DFT results

## cubic CsPbBr3 (Pm-3m)
PBE results
Voigt–Reuss–Hill shear modulus: 8.01 GPa
Young's modulus (Voigt–Reuss–Hill average): 21.03 GPa
C11: 43.05 GPa
C12: 6.55 GPa
C44: 4.27 GPa
measured: C44 2.45 GPa (at 420 K, by inelastic neutron scattering, on a single crystal); CsPbBr3 (Pnma): Young's modulus 15.8 GPa

## cubic BaSnO3 (Pm-3m)
LDA results
Voigt–Reuss–Hill shear modulus: 104.2 GPa
Young's modulus (Voigt–Reuss–Hill average): 259.0 GPa
C11: 314.4 GPa
C12: 94.38 GPa
C44: 100.6 GPa
measured: shear modulus 99.9 GPa (ceramic, 298 K, 95% dense), Young's modulus 244 GPa (ceramic, 298 K, 95% dense)

## copper manganese bismuth selenide CuMn2BiSe4 (Cm)
PET-OMat-S (machine-learned potential) results
Voigt–Reuss–Hill shear modulus: 5.20 GPa
Young's modulus (Voigt–Reuss–Hill average): 15.03 GPa
ν_VRH: 0.446
polycrystalline longitudinal elastic wave velocity v_l: 3.136 km/s
transverse elastic wave velocity in the polycrystal: 0.980 km/s
elastic Debye temperature θ_D: 111.1 K

## zinc-blende CuCl (F-43m)
GFN1-xTB (tight binding) results
Voigt–Reuss–Hill shear modulus: 12.66 GPa
Young's modulus (Voigt–Reuss–Hill average): 35.47 GPa
C11: 69.52 GPa
C12: 54.80 GPa
C44: 18.21 GPa
measured: shear modulus 8.9 GPa, Young's modulus 24.8 GPa, C11 45.4 GPa (sphalerite), C12 36.2 GPa (sphalerite, 300 K), C44 13.6 GPa (nantokite)

## Sc6InN7 (R-3m)
PET-OMat-S (machine-learned potential) results
Voigt–Reuss–Hill shear modulus: 131.3 GPa
Young's modulus (Voigt–Reuss–Hill average): 320.5 GPa
C11: 386.8 GPa
C12: 100.7 GPa
C13: 90.49 GPa
C33: 385.4 GPa

## TiSiO4 (F-43m)
BLYP results
Voigt–Reuss–Hill shear modulus: 25.23 GPa
Young's modulus (Voigt–Reuss–Hill average): 70.12 GPa
C11: 128.0 GPa
C12: 94.55 GPa
C44: 33.24 GPa

## zirconium aluminum boride ZrAlB4 (Pmmm)
PET-MAD-S 1.6 (machine-learned potential) results
Voigt–Reuss–Hill shear modulus: 106.5 GPa
Young's modulus (Voigt–Reuss–Hill average): 266.7 GPa
ν_VRH: 0.252
polycrystalline longitudinal elastic wave velocity v_l: 8.333 km/s
transverse elastic wave velocity in the polycrystal: 4.796 km/s
elastic Debye temperature θ_D: 744.7 K

## PbSi2N4 (I-42d)
r²SCAN results
Voigt–Reuss–Hill shear modulus: 88.44 GPa
Young's modulus (Voigt–Reuss–Hill average): 229.6 GPa
C11: 314.4 GPa
C12: 144.7 GPa
C13: 161.2 GPa